{"formula": "In2Sr3O5Se", "sg": "P4/mmm, no. 123", "xc": "GGA-PBEsol", "average volume per atom [A^3/atom]": 17.3}
{"formula": "LaCoGe3", "sg": "I4mm", "case": "+2% biaxial strain in the (001) plane", "experiment": "unstrained LaCoGe3 (I4mm): volume = 18.67 Å³/atom (diffraction)", "xc": "LDA", "average volume per atom [A^3/atom]": 18.1}
{"formula": "AgY2", "sg": "P-62m, no. 189", "case": "pressurized to 4 GPa", "xc": "r²SCAN", "a [Å]": 7.433, "cell parameter along the c axis [Å]": 4.870, "crystallographic density Dx [g/cm^3]": 6.108, "mean NN distance [Å]": 2.893, "d_min(Y–first shell) [Å]": 2.781, "longest Y–X distance (X = first-shell neighbor) [Å]": 3.900}
{"formula": "Bi4Cu3La3", "sg": "I-43d, no. 220", "xc": "GGA-PBEsol", "average volume per atom [A^3/atom]": 24.6}
{"formula": "Co3Si", "sg": "P6_3/mmc, no. 194", "case": "[1-100] axis strained uniaxially by +3%", "xc": "HSE06", "electronic density of states near the Fermi level (within about 0.2 eV) [states/eV per atom]": 0.484, "elastic strain energy [meV atom⁻¹]": 10.70, "tension-positive uniaxial stress [GPa]": 11.17}
{"formula": "Cu2NiSn", "sg": "R3m", "case": "at 7.5 GPa", "experiment": "Cu2NiSn (Fm-3m) at ambient pressure: volume = 13.26 Å³/atom (diffraction)", "xc": "r²SCAN", "average volume per atom [A^3/atom]": 12.9}
{"formula": "FeCuO2", "sg": "P6_3/mmc, no. 194", "case": "AFM ↑↓↑↓", "experiment": "FeCuO2 (delafossite, rhombohedral, R-3m): saturation moment per atom = 1.25 μB (powder, in a saturating field, 8 K, pulsed-field magnetization)", "xc": "GGA-PBEsol", "magnetic moment [μ_B/atom]": 0.00}
{"formula": "NiZrGe", "sg": "Pnma, no. 62", "xc": "r²SCAN", "longest Ni–X distance (X = first-shell neighbor) [Å]": 3.121}